First-principles data

Task: estimate the DFT (PBE) result for a substitutional Ge impurity at the Si site in YSi2 (yttrium disilicide) in P6/mmm (Ge doping level: 25%).
Answer: electronic density of states near the Fermi level (within about 0.4 eV) 0.504 states/eV per atom

As measured, GaAs (F-43m) has a bulk modulus of 75.4 GPa (single crystal, 298 K, from single-crystal elastic constants).
Task: estimate the PET-OMat-S (machine-learned potential) result for zinc-blende gallium arsenide in F-43m.
Answer: bulk modulus K 59 GPa

Q: What does r2SCAN meta-GGA give for Li3Sb (lithium antimonide) in Pm-3m?
A: The electronic density of states near the Fermi level (within about 0.4 eV) is 0.395 states/eV per atom.

Task: estimate the SevenNet-l3i5 (machine-learned potential) result for FeNiPt in P3m1.
Answer: bulk modulus K 200 GPa

Task: estimate the DFT-LDA result for C2GeSi2Sn in P3m1 (remark: doubtful: it includes the strain energy of another functional's geometry).
Answer: ΔE_f 0.5 eV per atom

Task: estimate the r2SCAN+rVV10 result for Mg substituting for Na (site 2 of 2) in Na3AgO2 in Ibam (1 in 12).
Answer: calculated largest eigenvalue gap in the neighborhood of the Fermi level 1.224 eV and calculated energy gap between occupied and unoccupied states 0.000 eV

Task: estimate the PBE+D3(BJ) result for an ultrathin sheet of PbO (lead(II) oxide) in Pmn21 (1 ML).
Answer: conduction-band effective mass 0.33 m_e

Q: What does DFT (PBEsol) give for a neutral Fe vacancy defect (6-fold site) in Fe5O8Zn in F-43m (28-atom host supercell)?
A: The avg. 1NN radial relaxation around the defect (+ outward, − inward) is 0.189 Å and the maximum atomic displacement in the host lattice is 0.296 Å.

Q: What does DFT (PBE) give for a substitutional Nb impurity at the Zr site in FeB-type zirconium monosilicide (doped with 6.25% niobium and biaxially strained by -0.75% in the (010) plane)?
A: The electronic density of states near the Fermi level (within about 0.4 eV) is 0.326 states/eV per atom.

In experiments on SnSe (alpha phase monolayer, staggered black-phosphorus type, Pnma), the band gap is 2.12 eV (monolayer, film, 4.2 K, scanning tunneling spectroscopy).
Q: What does rev-vdW-DF2 give for an ultrathin sheet of orthorhombic tin selenide in Pnma (1 ML) (remark: doubtful: the k-points may have missed a band edge, or a crossing of bands)?
A: The calculated E_gap is 1.0 eV.

Task: estimate the DFT (PBEsol) result for a (001)-oriented film of Cu2S (copper(I) sulfide) (approx. thickness 8 Å, Li instead of the outermost Cu).
Answer: ⟨d_NN⟩ 2.313 Å, thickness d from the bottommost to the topmost atom 6.358 Å and nearest-neighbour separation between a substitutional atom and the host film 2.380 Å

Task: estimate the PBE+D3(BJ) result for Mg2Zn3CdSSe5 in P3m1.
Answer: direction-averaged hole mass m_h (harmonic mean) 0.433 m_e

Task: estimate the LAK result for YAlO3 (yttrium orthoaluminate) in R-3c.
Answer: calculated E_gap 5.8 eV

Q: What does PET-OMat-S (machine-learned potential) give for GeNiPtSi in Pmn21?
A: The cell volume per atom is 15 Å^3/atom.

Q: What does DFT (PBEsol) give for Bi3Fe4SbV4 in P-43m?
A: The cell volume per atom is 16 Å^3/atom.

Q: What does DFT (PBEsol) give for the (001) surface plane of CoRh in C2/m (3.9 Å slab)?
A: The ⟨d_NN⟩ is 2.453 Å, the film thickness (nucleus to nucleus) is 2.261 Å and the shortest nearest-neighbor distance is 2.406 Å.